Relaxed structures from a DFT study of Co on Sn's site in SnO2 (P42/mnm)

They can include metastable forms and reference structures, such as a clean host or a free molecule. Learned potentials proposed many of the starting structures, and made any amorphous part.

A periodic cell (CoO96Sn47, charge -1, atomic moments summing to 3.9 μB), relaxed in r2SCAN:
144
Lattice="-9.5187 -9.5187 0 9.5187 -9.5187 0 0 -9.5187 9.6027" pbc="T T T"
O -1.476 -15.703 0
Sn -0.007 -14.278 0
O -3.3 -12.819 0
O 1.451 -12.819 0
O -6.184 -10.995 0
O -1.453 -10.972 0
O 3.301 -10.97 0
Sn -4.76 -9.526 0
Sn 0 -9.519 0
Sn 4.76 -9.512 0
O -8.103 -8.103 0
O -3.301 -8.068 0
O 1.453 -8.066 0
O 6.184 -8.043 0
O -6.22 -6.22 0
O -1.451 -6.218 0
O 3.3 -6.219 0
Sn -4.759 -4.76 0
Sn 0.007 -4.759 0
Sn 4.759 -4.76 0
O -3.299 -3.299 0
O 1.476 -3.335 0
O -1.416 -1.417 0
Co 0 0 0
O -0.917 -18.122 1.562
Sn -2.354 -16.684 1.592
Sn 2.35 -16.687 1.581
O -3.829 -15.209 1.602
O 0.92 -15.199 1.599
O 3.833 -13.351 1.598
O -5.69 -13.348 1.602
O -0.919 -13.342 1.603
Sn -7.165 -11.873 1.592
Sn -2.377 -11.895 1.605
Sn 2.377 -11.896 1.602
Sn 7.168 -11.869 1.581
O -8.603 -10.435 1.562
O -3.824 -10.438 1.603
O 0.923 -10.441 1.608
O 5.68 -10.439 1.599
O -5.68 -8.599 1.599
O -0.923 -8.596 1.608
O 3.824 -8.6 1.603
Sn -2.377 -7.142 1.602
Sn 2.377 -7.142 1.605
O -3.832 -5.686 1.598
O 0.919 -5.695 1.603
O -0.92 -3.839 1.599
Sn 0 -19.038 3.138
O -1.458 -20.495 3.204
O -3.311 -17.581 3.202
O 1.457 -17.58 3.204
O -6.215 -15.734 3.203
O -1.456 -15.727 3.202
O 3.301 -15.736 3.183
Sn -4.759 -14.278 3.194
Sn -0.002 -14.278 3.201
Sn 4.759 -14.278 3.2
O -8.063 -12.829 3.202
O -3.304 -12.822 3.203
O 1.454 -12.822 3.203
O 6.217 -12.82 3.183
O -6.208 -10.975 3.202
O -1.455 -10.974 3.209
O 3.303 -10.973 3.203
Sn -4.76 -9.52 3.201
Sn 0 -9.519 3.223
Sn 4.759 -9.517 3.201
O -3.303 -8.065 3.203
O 1.455 -8.063 3.21
O -1.454 -6.216 3.203
Sn 0.001 -4.76 3.201
Sn 2.375 -21.413 4.796
O 0.922 -19.959 4.78
O -5.681 -18.11 4.803
O -0.922 -18.115 4.78
O 3.837 -18.11 4.8
Sn -7.135 -16.653 4.811
Sn -2.376 -16.662 4.796
Sn 2.384 -16.653 4.792
O -8.592 -15.2 4.803
O -3.834 -15.203 4.801
O 0.927 -15.2 4.8
O 5.685 -15.203 4.801
O -5.685 -13.353 4.802
O -0.927 -13.356 4.803
O 3.834 -13.353 4.801
O 8.591 -13.356 4.8
Sn -2.384 -11.903 4.811
Sn 2.375 -11.894 4.807
Sn 7.135 -11.903 4.792
O -3.837 -10.446 4.803
O 0.922 -10.441 4.822
O 5.681 -10.446 4.8
O -0.922 -8.597 4.822
Sn -2.376 -7.143 4.807
Sn -0.001 -23.797 6.402
O 1.453 -22.34 6.4
O -1.456 -20.493 6.393
O 3.303 -20.491 6.4
Sn -4.759 -19.039 6.402
Sn 0 -19.038 6.379
Sn 4.759 -19.036 6.402
O -3.303 -17.584 6.4
O 1.455 -17.582 6.393
O 6.208 -17.581 6.401
O -6.217 -15.736 6.42
O -1.454 -15.735 6.4
O 3.303 -15.734 6.399
O 8.062 -15.727 6.401
Sn -4.759 -14.278 6.403
Sn 0.001 -14.278 6.402
Sn 4.759 -14.278 6.409
O -3.301 -12.82 6.42
O 1.456 -12.829 6.401
O 6.215 -12.822 6.4
O -1.458 -10.976 6.399
O 3.311 -10.975 6.401
O 1.458 -8.061 6.399
Sn 0 -9.519 6.465
O 0.92 -24.718 8.004
O -0.919 -22.861 7.999
O 3.832 -22.87 8.005
Sn -2.377 -21.414 7.998
Sn 2.377 -21.415 8.001
O -3.824 -19.956 7.999
O 0.923 -19.96 7.995
O 5.68 -19.958 8.004
O -5.68 -18.117 8.004
O -0.923 -18.115 7.995
O 3.823 -18.119 7.999
O 8.603 -18.121 8.04
Sn -7.168 -16.687 8.022
Sn -2.377 -16.66 8.001
Sn 2.377 -16.661 7.998
Sn 7.165 -16.684 8.011
O -3.833 -15.205 8.005
O 0.919 -15.214 7.999
O 5.69 -15.209 8.001
O -0.92 -13.357 8.004
O 3.829 -13.348 8.001
Sn -2.35 -11.869 8.022
Sn 2.354 -11.873 8.011
O 0.917 -10.434 8.04

A periodic cell (CoO96Sn47, charge +1, atomic moments summing to 1.9 μB), relaxed in r2SCAN:
144
Lattice="-9.5187 -9.5187 0 9.5187 -9.5187 0 0 -9.5187 9.6027" pbc="T T T"
O -1.461 -15.718 0
Sn 0 -14.27 0
O -3.302 -12.821 0
O 1.458 -12.824 0
O -6.199 -10.98 0
O -1.454 -10.973 0
O 3.305 -10.977 0
Sn -4.751 -9.519 0
Sn 0 -9.519 0
Sn 4.751 -9.519 0
O -8.166 -8.165 0
O -3.306 -8.061 0
O 1.454 -8.064 0
O 6.199 -8.058 0
O -6.254 -6.254 0
O -1.458 -6.213 0
O 3.302 -6.217 0
Sn -4.76 -4.759 0
Sn -0.001 -4.768 0
Sn 4.759 -4.759 0
O -3.266 -3.265 0
O 1.461 -3.319 0
O -1.353 -1.354 0
Co 0 0 0
O -0.869 -18.171 1.437
O -8.649 -10.39 1.442
Sn -2.375 -16.663 1.577
Sn 2.354 -16.683 1.6
O -3.831 -15.206 1.601
O 0.918 -15.221 1.59
O -0.92 -13.354 1.605
O 3.837 -13.356 1.592
O -5.688 -13.35 1.601
Sn -7.144 -11.893 1.578
Sn -2.378 -11.896 1.602
Sn 2.376 -11.895 1.603
Sn 7.164 -11.873 1.599
O -3.835 -10.439 1.605
O 0.922 -10.441 1.61
O 5.702 -10.436 1.59
O -5.703 -8.602 1.59
O -0.923 -8.596 1.61
O 3.835 -8.598 1.605
Sn -2.377 -7.142 1.602
Sn 2.377 -7.141 1.602
O -3.837 -5.681 1.592
O 0.92 -5.684 1.605
O -0.917 -3.817 1.59
O -1.444 -20.481 3.191
Sn 0.001 -19.039 3.153
O -3.264 -17.614 3.175
O 1.443 -17.594 3.191
O -1.422 -15.775 3.175
O -6.214 -15.733 3.2
O 3.297 -15.741 3.191
Sn -4.76 -14.278 3.195
Sn 0.006 -14.282 3.199
Sn 4.759 -14.278 3.202
O -8.095 -12.783 3.176
O -3.305 -12.823 3.2
O 1.457 -12.824 3.206
O 6.221 -12.816 3.191
O -1.455 -10.974 3.209
O 3.305 -10.976 3.206
O -6.255 -10.942 3.176
Sn -4.763 -9.512 3.199
Sn 0 -9.519 3.221
Sn 4.763 -9.525 3.199
O -3.306 -8.06 3.205
O 1.455 -8.064 3.209
O -1.458 -6.213 3.205
Sn -0.007 -4.756 3.199
O 0.921 -19.959 4.767
O -5.678 -18.108 4.798
O -0.921 -18.117 4.766
O 3.841 -18.108 4.805
Sn -7.136 -16.655 4.802
Sn -2.374 -16.664 4.791
Sn 2.382 -16.655 4.801
O -8.589 -15.196 4.798
O -3.831 -15.207 4.796
O 0.93 -15.196 4.805
O 5.687 -15.206 4.806
O -0.93 -13.36 4.798
O 8.589 -13.36 4.805
O -5.688 -13.35 4.796
O 3.83 -13.35 4.807
Sn -7.144 -11.893 4.792
Sn -2.383 -11.901 4.802
Sn 2.373 -11.892 4.812
Sn 7.136 -11.902 4.801
O -3.841 -10.448 4.798
O 0.921 -10.439 4.837
O 5.677 -10.448 4.805
O -0.922 -8.597 4.836
Sn -2.375 -7.144 4.811
Sn 0.006 -23.8 6.404
O 1.458 -22.343 6.397
O -1.455 -20.492 6.394
O 3.306 -20.496 6.397
Sn -4.763 -19.031 6.404
Sn 0 -19.038 6.381
Sn 4.763 -19.044 6.404
O -3.305 -17.58 6.397
O 1.455 -17.582 6.394
O 6.255 -17.614 6.426
O 8.095 -15.773 6.426
O -6.222 -15.741 6.412
O -1.458 -15.733 6.396
O 3.304 -15.733 6.403
Sn -4.759 -14.279 6.401
Sn -0.007 -14.275 6.404
Sn 4.759 -14.278 6.407
O -3.297 -12.816 6.412
O 1.422 -12.782 6.427
O 6.214 -12.823 6.403
O -1.443 -10.963 6.412
O 3.263 -10.942 6.427
Sn -0.001 -9.517 6.45
O 1.444 -8.075 6.412
O 0.917 -24.74 8.013
O -0.92 -22.873 7.998
O 3.837 -22.875 8.011
Sn -2.378 -21.415 8.001
Sn 2.376 -21.414 8
O -3.835 -19.958 7.998
O 0.922 -19.96 7.993
O 5.703 -19.954 8.013
O -5.702 -18.12 8.012
O -0.923 -18.115 7.993
O 3.835 -18.118 7.998
Sn -7.164 -16.683 8.003
Sn -2.376 -16.661 8
Sn 2.378 -16.66 8.001
Sn 7.144 -16.663 8.024
O -3.837 -15.201 8.011
O 0.92 -15.202 7.998
O 5.688 -15.207 8.002
O -0.918 -13.336 8.012
O 3.831 -13.35 8.002
Sn -2.355 -11.873 8.003
Sn 2.375 -11.894 8.025
O 8.648 -18.166 8.161
O 0.869 -10.385 8.165

A periodic cell (CoO96Sn47, atomic moments summing to 1 μB), relaxed in r2SCAN:
144
Lattice="-9.5187 -9.5187 0 9.5187 -9.5187 0 0 -9.5187 9.6027" pbc="T T T"
O -1.469 -15.708 0
Sn -0.003 -14.272 0
O -3.3 -12.819 0
O 1.454 -12.82 0
O -6.189 -10.988 0
O -1.453 -10.972 0
O 3.302 -10.973 0
Sn -4.753 -9.521 0
Sn 0 -9.519 0
Sn 4.753 -9.516 0
O -8.164 -8.163 0
O -3.302 -8.065 0
O 1.453 -8.066 0
O 6.189 -8.049 0
O -6.249 -6.249 0
O -1.454 -6.217 0
O 3.3 -6.219 0
Sn -4.759 -4.76 0
Sn 0.003 -4.765 0
Sn 4.759 -4.759 0
O -3.27 -3.27 0
O 1.469 -3.33 0
O -1.355 -1.356 0
Co 0 0 0
O -0.881 -18.157 1.476
O -8.638 -10.399 1.476
Sn -2.356 -16.681 1.58
Sn 2.341 -16.697 1.588
O -3.827 -15.21 1.601
O 0.918 -15.212 1.593
O 3.835 -13.354 1.592
O -5.692 -13.346 1.601
O -0.918 -13.347 1.605
Sn -7.163 -11.875 1.58
Sn -2.376 -11.895 1.604
Sn 2.376 -11.894 1.603
Sn 7.178 -11.859 1.588
O -3.828 -10.437 1.605
O 0.922 -10.441 1.611
O 5.693 -10.436 1.593
O -5.693 -8.601 1.593
O -0.922 -8.597 1.611
O 3.828 -8.601 1.605
Sn -2.376 -7.143 1.603
Sn 2.376 -7.143 1.604
O -3.835 -5.683 1.592
O 0.918 -5.69 1.605
O -0.918 -3.826 1.593
Sn 0 -19.037 3.133
O -1.45 -20.488 3.203
O -3.278 -17.604 3.184
O 1.45 -17.587 3.203
O -1.433 -15.759 3.184
O -6.214 -15.733 3.2
O 3.298 -15.74 3.183
Sn -4.759 -14.278 3.191
Sn 0.004 -14.281 3.199
Sn 4.759 -14.278 3.201
O -8.086 -12.797 3.184
O -3.305 -12.823 3.2
O 1.457 -12.823 3.205
O 6.221 -12.816 3.183
O -6.241 -10.952 3.184
O -1.455 -10.974 3.211
O 3.304 -10.975 3.205
Sn -4.762 -9.515 3.199
Sn 0 -9.519 3.228
Sn 4.762 -9.523 3.199
O -3.304 -8.062 3.205
O 1.455 -8.064 3.211
O -1.456 -6.215 3.205
Sn -0.004 -4.757 3.199
Sn 2.374 -21.411 4.792
O 0.921 -19.958 4.766
O -5.676 -18.107 4.799
O -0.922 -18.116 4.766
O 3.842 -18.107 4.804
Sn -7.133 -16.652 4.805
Sn -2.374 -16.664 4.792
Sn 2.385 -16.652 4.797
O -8.588 -15.195 4.799
O -3.832 -15.206 4.797
O 0.931 -15.195 4.804
O 5.687 -15.206 4.805
O -5.687 -13.351 4.797
O -0.931 -13.362 4.799
O 3.832 -13.351 4.806
O 8.588 -13.361 4.804
Sn -2.385 -11.904 4.805
Sn 2.374 -11.893 4.811
Sn 7.133 -11.904 4.797
O -3.842 -10.449 4.799
O 0.921 -10.44 4.836
O 5.676 -10.449 4.804
O -0.921 -8.598 4.836
Sn -2.374 -7.145 4.811
Sn 0.004 -23.8 6.403
O 1.456 -22.342 6.398
O -1.455 -20.493 6.392
O 3.304 -20.494 6.397
Sn -4.762 -19.034 6.403
Sn 0 -19.038 6.375
Sn 4.762 -19.041 6.403
O -3.304 -17.581 6.398
O 1.455 -17.582 6.392
O 6.241 -17.604 6.419
O 8.085 -15.759 6.419
O -6.221 -15.74 6.419
O -1.457 -15.733 6.397
O 3.304 -15.733 6.403
Sn -4.759 -14.278 6.401
Sn -0.004 -14.275 6.403
Sn 4.759 -14.278 6.411
O -3.298 -12.816 6.42
O 1.433 -12.797 6.419
O 6.214 -12.823 6.403
O -1.45 -10.969 6.4
O 3.278 -10.952 6.419
O 1.45 -8.068 6.399
Sn 0 -9.519 6.469
O 0.918 -24.731 8.009
O -0.918 -22.866 7.998
O 3.835 -22.873 8.01
Sn -2.376 -21.413 7.999
Sn 2.376 -21.413 8
O -3.828 -19.956 7.998
O 0.922 -19.959 7.992
O 5.693 -19.955 8.01
O -5.693 -18.12 8.009
O -0.922 -18.116 7.992
O 3.828 -18.119 7.998
Sn -7.178 -16.697 8.014
Sn -2.375 -16.662 8
Sn 2.376 -16.662 7.999
Sn 7.163 -16.681 8.023
O -3.835 -15.202 8.01
O 0.918 -15.209 7.998
O 5.692 -15.21 8.002
O -0.918 -13.344 8.009
O 3.827 -13.346 8.002
Sn -2.341 -11.859 8.014
Sn 2.356 -11.874 8.023
O 8.638 -18.157 8.126
O 0.881 -10.399 8.126

A periodic cell (CoO48Sn23, charge +2, net moment 3 μB), relaxed in HSE06 with forces of up to 0.26 eV/Å left:
72
Lattice="9.5187 0 0 0 9.5187 0 0 0 9.6027" pbc="T T T"
O 8.652 0.835 1.408
O 0.839 8.653 1.408
O 3.799 0.915 1.583
Sn 7.132 2.384 1.577
O 0.916 3.8 1.584
O 5.675 3.844 1.592
O 3.845 5.674 1.591
O 8.607 5.691 1.595
Sn 2.385 7.131 1.577
Sn 7.151 7.151 1.618
O 5.69 8.606 1.595
Sn 2.422 2.422 1.651
Sn 0.011 0.01 3.172
O 6.255 1.429 3.174
O 1.457 1.459 3.177
O 8.095 3.249 3.174
O 3.318 3.317 3.227
Sn 4.781 4.78 3.208
Sn 9.517 4.755 3.197
O 6.235 6.234 3.202
O 1.43 6.254 3.174
O 3.251 8.094 3.173
O 8.084 8.084 3.185
Sn 4.755 9.516 3.197
O 3.846 0.933 4.799
O 8.617 0.92 4.8
Sn 2.376 2.375 4.8
Sn 7.15 2.367 4.8
O 0.934 3.845 4.8
O 5.707 3.843 4.8
O 3.844 5.706 4.799
O 8.592 5.671 4.8
Sn 2.367 7.149 4.8
Sn 7.155 7.154 4.8
O 0.921 8.616 4.799
O 5.672 8.591 4.8
Sn 0.011 0.01 6.428
O 6.255 1.429 6.426
O 1.459 1.456 6.423
O 8.095 3.25 6.426
O 3.319 3.317 6.373
Sn 4.781 4.78 6.391
Sn 9.517 4.754 6.402
O 6.235 6.234 6.397
O 1.43 6.254 6.426
O 3.25 8.095 6.426
O 8.085 8.083 6.415
Sn 4.756 9.516 6.402
Sn 2.423 2.421 7.948
O 3.801 0.915 8.015
Sn 7.132 2.384 8.023
O 0.916 3.798 8.017
O 5.675 3.844 8.008
O 3.845 5.674 8.008
O 8.607 5.689 8.005
Sn 2.385 7.131 8.022
Sn 7.152 7.15 7.982
O 5.691 8.606 8.005
O 8.654 0.838 8.191
O 0.836 8.651 8.191
O 1.29 1.289 9.601
O 6.196 1.469 9.601
O 3.259 3.258 9.601
O 8.055 3.309 9.601
Sn 4.773 4.772 9.601
Sn 9.515 4.761 9.602
O 1.47 6.195 9.601
O 6.269 6.268 9.601
O 3.31 8.054 9.601
O 8.142 8.141 9.601
Co 9.426 9.425 9.601
Sn 4.762 9.514 9.601

A periodic cell (CoO48Sn23, charge +1, net moment 2 μB), relaxed in HSE06 with forces of up to 0.20 eV/Å left:
72
Lattice="9.5187 0 0 0 9.5187 0 0 0 9.6027" pbc="T T T"
O 8.661 0.858 1.441
O 0.864 8.657 1.45
O 3.819 0.909 1.594
Sn 2.354 2.354 1.609
Sn 7.144 2.375 1.575
O 0.911 3.821 1.594
O 5.68 3.84 1.59
O 3.841 5.678 1.589
O 8.61 5.7 1.594
Sn 2.376 7.144 1.575
Sn 7.167 7.166 1.609
O 5.7 8.609 1.594
Sn 0.002 -0.001 3.178
Sn 4.761 0 3.195
O 1.443 1.446 3.201
O 6.261 1.429 3.177
O 3.296 3.296 3.192
O 8.091 3.258 3.177
Sn 0.001 4.759 3.195
Sn 4.76 4.76 3.196
O 6.224 6.224 3.192
O 1.43 6.26 3.178
O 3.261 8.089 3.178
O 8.074 8.076 3.201
O 3.856 0.935 4.799
O 8.603 0.916 4.801
Sn 2.388 2.387 4.8
Sn 7.149 2.371 4.799
O 5.689 3.831 4.799
O 0.937 3.856 4.801
O 3.832 5.688 4.8
O 8.584 5.663 4.799
Sn 2.372 7.148 4.801
Sn 7.133 7.132 4.8
O 0.918 8.603 4.799
O 5.664 8.583 4.8
Sn 0 0.001 6.421
Sn 4.76 0 6.404
O 1.447 1.442 6.399
O 6.26 1.43 6.422
O 3.297 3.295 6.407
O 8.09 3.259 6.421
Sn 0.001 4.76 6.404
Sn 4.761 4.759 6.404
O 6.224 6.223 6.407
O 1.429 6.261 6.423
O 3.259 8.09 6.423
O 8.078 8.073 6.399
O 3.821 0.91 8.005
Sn 2.355 2.353 7.99
Sn 7.145 2.375 8.025
O 0.91 3.818 8.005
O 5.68 3.84 8.011
O 3.841 5.678 8.01
O 8.609 5.698 8.005
Sn 2.376 7.144 8.025
Sn 7.167 7.165 7.99
O 5.702 8.61 8.005
O 8.657 0.862 8.15
O 0.86 8.661 8.158
Co 0.001 0 9.601
Sn 4.76 0 9.601
O 1.35 1.35 9.601
O 6.201 1.468 9.601
O 3.253 3.251 9.601
O 8.052 3.318 9.602
Sn 0.001 4.759 9.601
Sn 4.76 4.759 9.601
O 1.468 6.201 9.601
O 6.268 6.267 9.601
O 3.319 8.051 9.601
O 8.17 8.168 9.601

A periodic cell (CoO48Sn23, charge -2, net moment 3 μB), relaxed in HSE06 with forces of up to 0.14 eV/Å left:
72
Lattice="9.5187 0 0 0 9.5187 0 0 0 9.6027" pbc="T T T"
O 1.476 6.191 -0.001
O 3.329 8.044 -0.001
O 3.841 0.915 1.604
O 8.584 0.935 1.644
Sn 7.174 2.346 1.599
Sn 2.354 2.352 1.58
O 0.916 3.84 1.604
O 5.692 3.828 1.602
O 3.829 5.691 1.602
O 8.605 5.678 1.604
Sn 2.349 7.171 1.602
Sn 7.167 7.166 1.58
O 0.939 8.581 1.649
O 5.68 8.604 1.604
Sn 0.002 0 3.163
Sn 4.761 0 3.201
O 1.47 1.471 3.215
O 6.194 1.472 3.212
O 3.301 3.3 3.188
O 8.048 3.325 3.212
Sn 0.001 4.759 3.201
Sn 4.76 4.759 3.189
O 1.473 6.191 3.213
O 6.219 6.219 3.188
O 3.33 8.046 3.213
O 8.049 8.049 3.215
O 3.838 0.921 4.799
O 8.598 0.921 4.799
Sn 2.39 2.39 4.8
Sn 7.148 2.372 4.8
O 0.922 3.838 4.8
O 5.68 3.841 4.799
O 3.841 5.678 4.801
O 8.598 5.681 4.799
Sn 2.373 7.146 4.799
Sn 7.13 7.129 4.8
O 0.922 8.598 4.801
O 5.682 8.598 4.8
Sn 0 0.001 6.436
Sn 4.76 0 6.398
O 1.471 1.47 6.385
O 6.191 1.473 6.386
O 3.302 3.3 6.412
O 8.047 3.328 6.386
Sn 0.001 4.76 6.398
Sn 4.76 4.759 6.411
O 1.472 6.194 6.387
O 6.219 6.218 6.412
O 3.327 8.047 6.387
O 8.051 8.048 6.385
O 3.841 0.915 7.995
O 8.582 0.938 7.951
Sn 7.172 2.348 7.997
Sn 2.353 2.353 8.02
O 0.916 3.841 7.995
O 5.692 3.828 7.998
O 3.828 5.691 7.997
O 8.605 5.678 7.995
Sn 2.347 7.173 8.001
Sn 7.167 7.166 8.02
O 0.936 8.584 7.956
O 5.68 8.604 7.995
Co 0.001 0 9.601
Sn 4.76 0 9.601
O 1.472 1.472 9.601
O 6.192 1.475 9.6
O 3.313 3.311 9.601
O 8.045 3.328 9.6
Sn 0.001 4.759 9.601
Sn 4.76 4.759 9.601
O 6.208 6.207 9.601
O 8.048 8.047 9.601

A periodic cell (CoO48Sn23, charge +3), relaxed in HSE06 with forces of up to 0.21 eV/Å left:
72
Lattice="9.5187 0 0 0 9.5187 0 0 0 9.6027" pbc="T T T"
O 1.449 6.224 0.02
O 8.174 8.085 0.004
O 1.363 0.415 0.564
O 0.966 8.852 1.319
O 8.532 0.835 1.448
O 3.805 0.93 1.59
Sn 7.126 2.369 1.579
O 0.915 3.773 1.57
O 5.674 3.833 1.576
O 3.878 5.61 1.59
O 8.6 5.685 1.587
Sn 2.492 7.041 1.571
Sn 7.142 7.149 1.615
O 5.694 8.614 1.589
Sn 2.46 2.455 1.705
O 1.421 6.27 3.131
O 3.258 8.094 3.139
Sn 4.763 0.005 3.2
Sn 9.407 0.137 3.197
O 1.437 1.472 3.179
O 6.232 1.452 3.201
O 8.088 3.248 3.182
Sn 4.826 4.762 3.218
Sn 9.503 4.755 3.188
O 6.243 6.242 3.196
O 8.121 8.082 3.162
O 3.34 3.326 3.256
O 0.915 8.653 4.728
O 3.825 0.92 4.801
Sn 2.366 2.368 4.794
Sn 7.123 2.398 4.817
O 0.929 3.842 4.786
O 5.718 3.884 4.824
O 3.845 5.745 4.758
O 8.594 5.679 4.793
Sn 2.353 7.167 4.77
Sn 7.168 7.167 4.786
O 5.676 8.593 4.792
O 8.596 0.957 4.855
O 3.343 3.364 6.303
O 6.232 1.446 6.437
O 1.457 1.484 6.443
O 8.086 3.261 6.443
Sn 0.004 4.749 6.39
Sn 4.75 4.866 6.371
O 1.43 6.248 6.39
O 6.234 6.256 6.386
O 3.238 8.098 6.411
O 8.064 8.116 6.397
Sn 0.063 9.488 6.382
Sn 4.756 9.504 6.399
Sn 2.517 2.507 7.865
O 3.773 0.914 8.011
Sn 7.063 2.449 8.016
O 0.933 3.779 8.021
O 5.617 3.871 7.98
O 3.795 5.672 8.016
O 8.617 5.682 7.989
Sn 7.165 7.139 7.959
Sn 2.325 7.163 8.007
O 5.712 8.616 8.009
O 0.76 8.597 8.072
O 8.665 0.891 8.246
Co 9.281 9.443 9.498
O 6.167 1.491 9.578
O 3.218 3.206 9.602
O 8.04 3.315 9.587
Sn 4.797 4.789 9.584
Sn 9.51 4.758 9.596
O 6.273 6.272 9.585
O 3.324 8.029 9.595
Sn 4.758 9.516 9.596

A periodic cell (CoO48Sn23, charge +3, net moment 2 μB), relaxed in HSE06 with forces of up to 0.27 eV/Å left:
72
Lattice="9.5187 0 0 0 9.5187 0 0 0 9.6027" pbc="T T T"
O 3.216 3.205 0.001
O 1.443 6.237 0.028
O 1.387 0.506 0.567
O 1.038 8.919 1.31
O 8.558 0.804 1.417
O 3.824 0.943 1.598
Sn 7.13 2.366 1.571
O 0.922 3.784 1.572
O 5.673 3.817 1.589
O 3.876 5.594 1.583
O 8.596 5.689 1.585
Sn 2.509 7.035 1.573
Sn 7.121 7.132 1.61
O 5.683 8.604 1.587
Sn 2.456 2.452 1.708
O 1.416 6.285 3.131
O 3.256 8.097 3.143
O 8.12 8.083 3.147
Sn 4.768 0.004 3.2
Sn 9.419 0.123 3.214
O 6.255 1.436 3.192
O 1.426 1.478 3.186
O 8.098 3.239 3.172
Sn 4.813 4.765 3.217
Sn 9.507 4.757 3.187
O 6.238 6.242 3.202
O 3.332 3.327 3.259
O 3.826 0.921 4.798
O 8.585 0.961 4.848
Sn 2.358 2.369 4.794
Sn 7.124 2.399 4.812
O 0.929 3.856 4.791
O 5.717 3.877 4.811
O 3.841 5.739 4.769
O 8.592 5.684 4.787
Sn 2.348 7.173 4.776
Sn 7.171 7.174 4.788
O 5.675 8.593 4.792
O 0.903 8.657 4.758
O 3.341 3.357 6.304
Sn 0.018 0.006 6.412
O 6.233 1.442 6.426
O 1.463 1.48 6.441
O 8.087 3.271 6.432
Sn 4.766 4.838 6.374
Sn 9.512 4.764 6.393
O 6.229 6.247 6.38
O 1.424 6.262 6.405
O 3.227 8.101 6.421
O 8.065 8.102 6.405
Sn 4.749 9.513 6.397
Sn 2.506 2.509 7.867
O 3.768 0.923 8.015
Sn 7.104 2.413 8.01
O 0.936 3.799 8.019
O 5.634 3.84 7.977
O 3.803 5.65 8.017
O 8.614 5.696 8
Sn 2.359 7.135 8.018
Sn 7.13 7.136 7.96
O 5.678 8.607 8
O 0.763 8.616 8.127
O 8.685 0.898 8.163
Co 9.293 9.4 9.499
Sn 4.755 0.006 9.595
O 6.181 1.479 9.577
O 8.045 3.313 9.59
Sn 4.808 4.751 9.583
Sn 9.508 4.76 9.598
O 6.248 6.245 9.586
O 3.328 8.031 9.598
O 8.089 8.113 9.586

A periodic cell (CoO48Sn23, charge +3, net moment 2 μB), relaxed in HSE06 with forces of up to 0.23 eV/Å left:
72
Lattice="9.5187 0 0 0 9.5187 0 0 0 9.6027" pbc="T T T"
O 8.684 0.869 1.409
O 0.867 8.681 1.409
O 3.827 0.911 1.597
Sn 2.365 2.363 1.614
Sn 7.141 2.384 1.576
O 0.912 3.827 1.596
O 5.677 3.841 1.592
O 3.842 5.676 1.591
O 8.608 5.723 1.584
Sn 2.385 7.14 1.575
O 5.722 8.606 1.585
Sn 7.1 7.1 1.65
Sn 4.767 0.001 3.196
O 1.435 1.435 3.186
O 6.27 1.425 3.176
O 3.286 3.283 3.204
O 8.089 3.268 3.176
Sn 4.741 4.74 3.204
Sn 0.002 4.767 3.195
O 6.203 6.201 3.228
O 1.427 6.267 3.174
O 3.27 8.087 3.175
O 8.061 8.062 3.179
Sn 9.508 9.507 3.169
O 3.848 0.927 4.8
O 8.599 0.904 4.801
Sn 2.359 2.358 4.8
Sn 7.155 2.369 4.801
O 0.928 3.847 4.799
O 5.674 3.812 4.8
O 3.813 5.673 4.8
O 8.59 5.675 4.799
Sn 7.148 7.147 4.8
Sn 2.37 7.154 4.799
O 0.906 8.598 4.799
O 5.676 8.589 4.8
Sn 4.768 0.001 6.404
O 1.436 1.434 6.413
O 6.268 1.426 6.425
O 3.284 3.285 6.396
O 8.088 3.269 6.424
Sn 4.741 4.74 6.396
Sn 0.002 4.766 6.404
O 6.202 6.202 6.372
O 1.425 6.269 6.424
O 3.269 8.088 6.423
O 8.063 8.06 6.421
Sn 9.508 9.507 6.431
Sn 7.101 7.099 7.949
O 3.828 0.911 8.003
Sn 2.364 2.364 7.985
Sn 7.141 2.384 8.024
O 0.912 3.826 8.003
O 5.677 3.841 8.008
O 3.842 5.676 8.008
O 8.607 5.721 8.015
Sn 2.384 7.14 8.024
O 5.724 8.607 8.016
O 8.682 0.866 8.191
O 0.87 8.683 8.191
Sn 4.759 0.004 9.602
Co 0.095 0.094 9.601
O 1.379 1.378 9.601
O 6.209 1.465 9.601
O 3.252 3.251 9.601
O 8.049 3.328 9.601
Sn 4.748 4.747 9.601
Sn 0.005 4.758 9.601
O 1.466 6.208 9.601
O 6.261 6.261 9.601
O 3.329 8.048 9.601
O 8.231 8.23 9.601
